## Mg2Al2O5 (P-1)
r2SCAN meta-GGA results
average volume per atom: 9.3 Å³ per atom

## rhombohedral HfSe (R3̄m, #166), NM calculation
r²SCAN+rVV10 results
average volume per atom: 24.5 Å³ per atom

## Mn3IrAl (P212121)
r2SCAN meta-GGA results
average volume per atom: 14.7 Å³ per atom

## monoclinic ScZrPt₂GeAs (P2₁/m, #11)
r²SCAN+D4 results
average volume per atom: 17.0 Å³ per atom

## hexagonal La₃TiBi₅ (P6₃/mcm, #193)
r2SCAN meta-GGA results
average volume per atom: 30.1 Å³ per atom
measured: volume = 29.26 Å³/atom (293 K, diffraction)

## orthorhombic LaGa₂P₃ (Amm2, #38)
r²SCAN+rVV10 results
average volume per atom: 22.4 Å³ per atom

## tetragonal ZnBeSe₂ (P4̄m2, #115)
r²SCAN+rVV10 results
average volume per atom: 19.7 Å³ per atom

## monoclinic V₃O₅ (trivanadium pentoxide) (P2₁/c, #14)
r²SCAN+U results
average volume per atom: 11.2 Å³ per atom
measured: volume = 10.41 Å³/atom (diffraction)

## orthorhombic MgInMoO₄ (Imma, #74)
r²SCAN+U results
average volume per atom: 12.2 Å³ per atom

## DyVO4 (Pbcn)
r2SCAN meta-GGA results
average volume per atom: 12.2 Å³ per atom
measured: DyVO4 (I41/amd): volume = 13.34 Å³/atom (diffraction)

## rhombohedral Zr₃TaN₄ (R3̄m, #166)
r2SCAN meta-GGA results
average volume per atom: 11.7 Å³ per atom

## Cd2BeO3 (P-421m)
r2SCAN meta-GGA results
average volume per atom: 11.2 Å³ per atom

## Th3P4-type Sm₃S₄
r2SCAN meta-GGA results
average volume per atom: 21.8 Å³ per atom
measured: volume = 21.93 Å³/atom (diffraction)

## grossular (Ca₃Al₂Si₃O₁₂)
r2SCAN meta-GGA results
average volume per atom: 10.4 Å³ per atom
measured: volume = 9.80 Å³/atom (293 K, diffraction)

## hexagonal Zr₃Ta₃Si₂B (P6̄2m, #189)
r2SCAN meta-GGA results
average volume per atom: 16.9 Å³ per atom

## La8CoPd7As8 (P-6m2), no spin
r2SCAN meta-GGA results
average volume per atom: 22.2 Å³ per atom

## trigonal BaSb₂O₆ (barium antimonate) (P3̄1m, #162)
r²SCAN+rVV10 results
average volume per atom: 15.6 Å³ per atom
measured: volume = 15.59 Å³/atom (294 K, diffraction)

## tetragonal Co₅AlSi₂ (P4/mmm, #123)
r2SCAN meta-GGA results
average volume per atom: 10.8 Å³ per atom

## AlTi3N5 (P63/mmc)
r2SCAN meta-GGA results
average volume per atom: 10.9 Å³ per atom

## PrMn2Si2 (I4/mmm)
r2SCAN meta-GGA results
average volume per atom: 18.0 Å³ per atom
measured: volume = 17.05 Å³/atom (diffraction)

## monoclinic InGa₂AlO₆ (P2₁/c, #14)
r2SCAN meta-GGA results
average volume per atom: 11.1 Å³ per atom

## monoclinic Ag₂ZnSb (P2/m, #10)
r²SCAN+rVV10 results
average volume per atom: 19.4 Å³ per atom

## rhombohedral ZrMn₃Rh₄Ga₂ (R3̄m, #166)
r2SCAN meta-GGA results
average volume per atom: 14.6 Å³ per atom

## tetragonal YRh₂Pt₄AuAl₄ (I4/mmm, #139)
r2SCAN meta-GGA results
average volume per atom: 15.2 Å³ per atom